Simulation summary

According to HSEsol, Ce₃Ga₃Ge₂O₁₀S₃ (P6̄2c, no. 190) has a net magnetization of 0.1 Bohr magnetons per atom. At the rVV10 level, fcc gold shows a cell length a of 4.202 Å. Experimentally, it has a = 4.079 Å (fcc, 298 K, X-ray diffraction). According to HLE17, rock-salt LiBr (Fm-3m) (on the r2SCAN structure) has a calculated energy band gap of 6.2 eV. In experiments on it, the optical gap is 7.2 eV (lowest absorption peak). According to B3LYP, hexagonal Mn₅Si₃ has a net magnetization of 1.9 Bohr magnetons per atom.